At the SevenNet-0 (machine-learned potential) level, cubic AuCu4In in No. 216 shows a bulk modulus of 122 GPa.
According to PET-OMat-S (machine-learned potential), CoIn4 in Pm-3m has a bulk modulus of 52 GPa.
At the PET-MAD-S 1.6 (machine-learned potential) level, monoclinic Ba3RaPd2O6 in No. 5 shows a bulk modulus of 91 GPa.
At the DFT-r2SCAN level, tetragonal ordered W0.375Mo0.625 in No. 115 shows a resistivity at 300 K of 6.8 μΩ cm.
According to DFT-PBEsol, tetragonal CsZn4P3 in No. 123 has a volume of 20.7 Å³/atom. In experiments on it, the volume is 21.56 Å³/atom (200 K, diffraction).
According to DFT-HSE06, monoclinic Ba3SSe2 in No. 15 has a calculated band gap of 2.85 eV.
According to DFT-r2SCAN, LaAu2Zn2 in I4/mmm (+1.5% uniaxial strain along [001], other dimensions held) has a mean distance to the nearest neighbour of 2.767 Å, a shortest distance from La to its first shell of neighbours of 3.280 Å and a longest distance from La to its first shell of neighbours of 3.280 Å.
According to DFT-HSE06, trigonal KSrBiBr6 in No. 149 (remark: without LO-TO splitting) has a highest zone-center phonon of 154 cm-1.
At the DFT (LDA) level, rhombohedral CaAl2B2O7 in No. 155 (8 GPa) shows a calculated smallest direct gap of 4.865 eV.
At the DFT-r2SCAN level, 6H-ZnS in No. 186 (4.5 GPa) shows a lattice constant a of 3.744 Å, a lattice constant c of 18.38 Å, a density of 4.351 g/cm³, a mean distance to the nearest neighbour of 2.294 Å, a shortest distance from S to its first shell of neighbours of 2.293 Å and a longest distance from S to its first shell of neighbours of 2.298 Å. Experiment gives ZnS (6H, P63mc) at ambient pressure a = 3.82, c = 18.72 Å and a density of 4.099 g/cm³.
At the HISS level, trigonal In3Al3P2Sb4 in No. 156 (6 GPa) shows a calculated band gap of 0.65 eV.
According to DFT-r2SCAN, tetragonal Ca4AsSbO in No. 107 ((100) biaxial strain, ε = +1.6%) (remark: without LO-TO splitting) has a highest zone-center phonon of 389 cm-1.
According to r2SCAN+D3(BJ)-ATM, KHfF5 in Immm has a calculated band gap of 7.54 eV.
According to DFT-r2SCAN, CsIBr2 in P63/mmc has a mean electronic relative permittivity of 2.519, a long-wavelength refractive index (mean over directions) of 1.587 and a birefringence (extraordinary less ordinary index) of 0.475.
At the TASK level, LuHAt2 in P63/mmc shows a hole mass (harmonic mean over directions) of 0.830 m_e.
According to DFT-HSE06, trigonal Ti4CSb2N in No. 164 has a density of states within about 0.2 eV of the Fermi level of 0.433 states/eV per atom.
At the DFT-PBEsol level, rhombohedral Ga6AlBi7 in No. 160 shows a density of states within about 0.4 eV of the Fermi level of 0.120 states/eV per atom, a shear modulus (Hill average) of 19.85 GPa, a Young's modulus (Hill average) of 51.46 GPa, an elastic constant C11 of 71.97 GPa, an elastic constant C12 of 29.77 GPa and an elastic constant C13 of 24.81 GPa.
At the DFT-r2SCAN level, Si3C2 in Cm (-0.8% biaxial strain in the (001) plane) shows a longest distance from Si to its first shell of neighbours of 2.348 Å and a strain normal to the (001) plane of 0.587 %.
According to DFT-r2SCAN, Ga3AlAs2Sb2 in R3m (+1% uniaxial strain along [1-100]) (remark: without LO-TO splitting) has a highest zone-center phonon of 361 cm-1.
According to DFT-PBEsol, orthorhombic Fr2CuAgTiTe4 in No. 21 has a volume of 33.5 Å³/atom.
At the optB88-vdW level, Ta2Nb in C2/m shows a density of states within about 0.4 eV of the Fermi level of 1.355 states/eV per atom.
At the rVV10 level, trigonal ZrSnS2Se2 in No. 164 shows a formation energy of -0.91 eV/atom.
According to PBEsol+SOC, tetragonal YPdCdGe2 in No. 119 has a density of states within about 0.2 eV of the Fermi level of 0.232 states/eV per atom.
At the TM level, Cu2RuBr6 in R-3 shows a magnetic moment of 0.22 μB/atom.